r2SCAN predicts that a dilute solid solution of aluminum in rhombohedral PtB (platinum monoboride) (space group R-3m) has a heat of solution of Al on B's site of -0.19 eV, a heat of solution of Al on B's site at saturation of 1.67 eV, a change of volume by one atom of Al on B's site of 8.6 Å³ and a binding energy of Al on B's site with a vacancy of 0.22 eV.

r2SCAN predicts that Nb27F (space group I4/mmm) (no spin) has a density of 8.44 g/cm³, a cohesive energy of 6.32 eV/atom and a states at Fermi level of 1.14 per eV per atom.

r2SCAN gives hexagonal AlNi2Gd (space group P6_3/mmc) a bulk modulus of 95 GPa.

r2SCAN predicts that powellite (calcium molybdate) has a volume of 13.0 Å³/atom. As measured, it has a volume of 12.98 Å³/atom (diffraction).